Compound, Space group, System, Method, Remark, Result, experimental value
isolated neutral Zn–Lu atom pair, -, "pair energy minus the sum of the isolated-atom energies, lowest state found", scalar-relativistic r²SCAN, not checked against measurements, V(r = 1.4 Å) 26.48 eV; V(r = 1.5 Å) 17.72 eV; V(r = 1.6 Å) 12.03 eV; V(r = 1.8 Å) 5.666 eV; V(r = 2 Å) 2.644 eV; V(r = 2.2 Å) 1.102 eV, -
clean Si(001)-(2×1) apart from the reaction site, -, "reaction Ga(CH3)2* → GaCH3* + CH3* (decomposition of an adsorbed fragment; the group's CH3 moves to a surface Si atom that is three or more bonds from its site, and its Ga atom bonds to a surface Si atom that is two bonds from its site) at the two atoms of one dimer (Si-Ga(CH3)2 and Si-CH3), A = 2.36 nm² per surface cell", transition-state theory on rev-vdW-DF2//r²SCAN+rVV10, "r2SCAN+rVV10 missed its lab check on barriers; a state with two lone dangling bonds may have a lower, spin-polarized form", log10 k (k in s⁻¹) at 400 °C 9.9; log10 k (k in s⁻¹) at 600 °C 10.4; log10 k (k in s⁻¹) at 800 °C 10.6; log10 k (k in s⁻¹) at 1000 °C 10.8, -
gaseous In(NMe2)(OiPr)2, -, -, PBE0-D3(BJ), -, "dipole moment μ 1.95 D; HOMO level -6.09 eV; calculated HOMO-LUMO separation 4.98 eV; ZPE 726.0 kJ/mol; molar entropy under standard conditions of pressure, 298 K 573 J/(mol K); harmonic vibrational frequency of the most intense IR band 1003 cm-1", -
Ti3SiC2, P63/mmc, W_Si center, RPBE on r²SCAN geometries, not checked against measurements, dissolution energy of W with elemental bulk W and Si as reference states 2.11 eV, -
InGaZnO4 (amorphous), -, "In atom (bonded to 6 O; 2.79 Å from the defect) at interstitial H (charge +1; as a hydroxyl; nearest metals Ga at 2.3 Å, Zn at 2.4 Å, Zn at 2.6 Å, In at 2.8 Å and In at 2.8 Å)", HSE06 on r²SCAN geometries, "such values missed their lab check, which had only other elements; a learned potential made the glass; includes a lasting rearrangement of the glass; the sign means little, as η is near 1", nuclear quadrupole interaction constant C_Q(¹¹⁵In) 149 MHz, -
[Cu(C6H6NO6)(H2O)]2− in water, -, "trigonal bipyramidal, singlet, ligand bound by 1 amine N and 3 carboxyl O; ligand, in any protonation state: nitrilotriacetate", B3LYP-D4/C-PCM with 12 explicit outer waters, -, "average Cu–O(carboxyl) bond length 2.264 Å; mean coordination bond length ⟨Cu–N(amine)⟩ 2.236 Å; mean copper–oxygen distance for inner-sphere water ligands 2.114 Å; hydrogen-bond number N_HB (donor: solute, acceptor: outer waters) 2; number of H-bonds accepted from outer-shell waters 12", -
gas-phase dissociative ionization e⁻ + ZnEt2(PMe3) → ZnEt(PMe3)⁺ + C2H5 + 2 e⁻, -, -, ωB97M-V//ωB97X-D3(BJ), not checked against measurements, 0 K thermochemical threshold energy 7.27 eV, -
gas-phase dissociative electron attachment e⁻ + Ta(NMe2)5 → Ta(NMe2)4⁻ + NMe2, -, -, B2GP-PLYP-D3(BJ)//ωB97X-D3(BJ), not checked against measurements, 0 K thermochemical threshold energy 3.36 eV, -
the aqueous cleavage of the Sn-O bond of Sn(OH)3-OSn(OH)3 (a cluster model of SnO2) by F⁻, -, "no further explicit waters, etchant at 1 mol/L, a path on which the metal first binds the new group", ωB97M-V/SMD//B3LYP-D4, "this method missed its lab check; in ωB97M-V/SMD it lies below a neighboring minimum, so is no barrier from that side; includes the metal's uptake of water; the metal may hold too few waters; with so few waters the separated reactants lie too high, so the etchant seems too reactive; forms with a further bridge, which can be much lower, were left out", "ΔG_TS1 relative to the sum of the isolated reactants (Sn–F bond making, T = 25 °C) -48.3 kJ/mol", -
O vacancy plus 2 extra H atoms near the interface between (001)-oriented bixbyite In2O3 and an amorphous Al2O3 overlayer, -, "d_int = 1.9 Å (in a-Al2O3, from interface #1)", DFT-r2SCAN, one site in one model; includes a wider rearrangement of the stack; a lower structure may be missing; the passivant doesn't stay bonded at the defect; not checked against measurements, "reaction energy of defect passivation against H2 molecules, with E_F half the band gap below the conduction band edge of bixbyite-structured In2O3 (negative for an exothermic reaction) -1.92 eV", -
Al(C2H5)Cl2 adsorbate on the aluminum-terminated (001) face of θ-CuAl2, -, -, rev-vdW-DF2, -, minimum Al(ads)-Al(surf) bond distance 2.61 Å; closest Cl(ads)–Al(surf) contact 2.42 Å; adsorbate Al–C bond length 1.97 Å; C–C bond length in the adsorbate 1.54 Å; longest Al–Cl bond in the adsorbed species 2.30 Å, -
CH3O adlayer on the N/Ti-terminated TiN(100) surface, -, in-plane cell area 1.07 nm², RPBE//rev-vdW-DF2, not checked against measurements, "average formation energy per adsorbate at a coverage of 0.9 nm⁻², relative to gas-phase CH4, H2O and H2 0.54 eV; average formation energy per adsorbate at a coverage of 1.9 nm⁻², relative to gas-phase CH4, H2O and H2 0.53 eV; average formation energy per adsorbate at a coverage of 3.7 nm⁻², relative to gas-phase CH4, H2O and H2 0.54 eV; average formation energy per adsorbate at a coverage of 5.6 nm⁻², relative to gas-phase CH4, H2O and H2 0.60 eV; average formation energy per adsorbate at a coverage of 6.5 nm⁻², relative to gas-phase CH4, H2O and H2 0.63 eV; average formation energy per adsorbate at a coverage of 8.4 nm⁻², relative to gas-phase CH4, H2O and H2 0.77 eV", -
wurtzite GaN, P63mc, "Ga on N's site, charge +2, spin 1, about C3v symmetry, nucleus: Ga with 4 Ga at 2.37 to 2.59 Å, part of the defect and with the most spin", r²SCAN on HSE06 geometries, the isotropic part lacks core polarization; in a test radical the isotropic part was over 25% off the all-electron value, isotropic hyperfine parameter a(⁶⁹Ga) -199 MHz; ⁶⁹Ga anisotropic hyperfine parameter b (A∥ = a + 2b) -76.3 MHz, -
"hydroxylated monoclinic ZrO2(-111), with 4.5 bridging OH per nm²", -, "reaction O-H* + Ru(EtCp)(NC4H4) → O-Ru(EtCp)* + pyrrole (Ru(EtCp)(NC4H4) = (ethylcyclopentadienyl)(pyrrolyl)ruthenium), 1.33 nm² cell, gas at 10 Pa", transition-state theory on r²SCAN+rVV10, not checked against measurements, "Arrhenius activation energy for desorption of the gaseous product at 250 °C 1.03 eV; log₁₀ of the Arrhenius prefactor for desorption of the gaseous reaction product, in s⁻¹, at 250 °C 16.6; base-10 logarithm of the product desorption rate constant in s⁻¹ at 250 °C 6.7", -
amorphous gallium zinc oxide with an atomic Ga:Zn ratio of 1:2, -, "O atom (bonded to 1 Ga and 2 Zn; 3.43 Å from the defect) at an O vacancy holding two H (charge +2; as one H on metal and a hydroxyl; the missing O was bonded to 1 Ga and 3 Zn; nearest metals Ga at 1.9 Å, Zn at 1.9 Å, Zn at 2.1 Å, Zn at 2.8 Å and Zn at 3.3 Å)", DFT-r2SCAN, "not checked against measurements; a learned potential made the glass; without the cell's charged background, about 0.2 eV higher per unit of positive charge; with the core hole its sign may differ", "initial-state O 1s core-level shift (CLS) from the mean O binding energy in the defect-free film -0.15 eV; initial-state contribution to the O 1s binding energy shift, referenced to the same atom with no defect present 0.35 eV", -
Ti4P3, I-43d, -, DFT-r2SCAN, -, unit-cell parameter a 7.412 Å, a = 7.43 Å (diffraction)